DFT results

crystal & space group & system & experiment & theory & remark & result \\
\hline
tetragonal Ba$_{2}$WTeO$_{8}$ & I-4, tetragonal & - & - & PBE & doubtful & hole conductivity effective mass (directional harmonic mean) 3.212 m_e \\
rhombohedral InGaS$_{3}$ & R32, rhombohedral & - & - & PET-OMAD-S (machine-learned potential) & - & bulk modulus K 84 GPa \\
MoGe2 & Pnma & (100) surface, 9.5 Å film & - & PBE & - & average DOS within approximately ±0.2 eV of the Fermi level 0.566 states/eV per atom \\
ZrN & - & (10-10) film, about 11 Å thick, with C for the outermost N & - & PBEsol & - & work function 4.6 eV \\
monoclinic TiW$_{4}$ & C2/m, monoclinic & - & - & EAM (force field) & - & lowest ω$_{opt}$(Γ) (< 0 if imaginary) 109.6 1/cm \\
orthorhombic Sb2Se3 & Pnma & neutral Se vacancy (2-fold site), 40-atom cell & - & r2SCAN+D3(BJ) & - & mean outward relaxation of the nearest neighbours around the defect -0.180 Å; maximum change in position of a host atom 0.185 Å \\
1T-SnSe2 & P-3m1 & sheet, 3 layers & - & PBEsol+D3 & - & cleaving energy 0.4 J m⁻² \\
monoclinic Zr$_{2}$Sn$_{2}$S$_{7}$Se & Cm, monoclinic & P$_\text{S}$ (site 5 of 5), 1 in 14 & - & PBE & - & computed highest occupied to lowest unoccupied eigenvalue gap 0.043 eV \\
niobium tungsten titanium oxide (NbWTi2O8) & Pm & F substituting for O (FO) (site 7 of 8), dopant: F, 6.25% & - & PBEsol & - & average DOS within approximately ±0.4 eV of the Fermi level 0.386 states/eV per atom \\
orthorhombic PbSiO$_{4}$ & Pmn2$_{1}$, orthorhombic & - & - & LDA & - & E$_{form}$ -2.0 eV per atom \\
L12 AuCu$_{3}$ & Pm-3m, cubic & Au$_\text{Cu}^{0}$, 32-atom cell & - & r2SCAN & - & average DOS within approximately ±0.4 eV of the Fermi level 0.274 states/eV per atom \\
orthorhombic WS$_{3}$ (tungsten trisulfide) & Imma, orthorhombic & V$_\text{W}^{0}$, 32-atom cell & - & PBE & - & average DOS within approximately ±0.4 eV of the Fermi level 0.520 states/eV per atom \\
α-cristobalite silica(001) surface & P4$_{1}$2$_{1}$2, tetragonal & 8.8 Å film & - & PBEsol & - & average nearest-neighbor distance 1.591 Å; distance between the top and bottom atomic planes of the slab 7.851 Å; shortest interatomic contact 1.520 Å \\
tetragonal ScTaMnCo(110) surface & P4mm, tetragonal & 8.6 Å film & - & PBE & doubtful & work function 4.2 eV \\
rhombohedral InAlSe$_{3}$ & R3c, rhombohedral & - & - & r2SCAN & doubtful: it includes the strain energy of another functional's geometry & E$_{form}$ -0.8 eV per atom \\
tetragonal SnSi$_{2}$ & I-4m2, tetragonal & - & - & PBE0@PBE & - & computed smallest valence-to-conduction band gap at the same k-point 1.414 eV \\
WTe2 & - & sheet, under -0.75% of biaxial strain in its plane & - & HSE06 & - & electron affinity 3.3 eV \\
α-Si3N4 & P31c & Al substituting for Si (site 1 of 2), 1 in 12 & undoped Si3N4 (P31c): optical gap = 5.6 eV (powder, diffuse reflectance edge) & PW91 & - & computed maximum gap around the Fermi energy 4.795 eV; computed highest occupied to lowest unoccupied eigenvalue gap 0.000 eV \\
tetragonal Si$_{3}$CGe$_{2}$ & I-4m2, tetragonal & - & - & GFN1-xTB (tight binding) & - & average DOS within approximately ±0.4 eV of the Fermi level 0.087 states/eV per atom \\
PbBrI & P3m1 & sheet, 2 layers & - & rev-vdW-DF2 & - & average nearest-neighbor distance 3.125 Å; vertical height h between the lowest and highest atoms 10.29 Å; mean spacing of neighbouring layers 6.704 Å \\
orthorhombic Ga$_{2}$AlAs$_{3}$(100) surface & Imm2, orthorhombic & 8.1 Å film & - & PBEsol & - & electron affinity 4.2 eV \\
rhombohedral ordered GaTe$_{0.5}$Se$_{0.5}$ & R3m, rhombohedral & two-dimensional crystal, 2 layers & - & PBEsol+D3 & doubtful & electron affinity 4.4 eV \\
tetragonal TiRu$_{2}$Al(110) surface & P4/mmm, tetragonal & 6.4 Å film & - & r2SCAN & - & surface energy σ 2.6 J m⁻² \\
monoclinic ordered AlP$_{0.5}$As$_{0.5}$ & Cm, monoclinic & - & - & r2SCAN & - & E$_{form}$ -0.7 eV per atom \\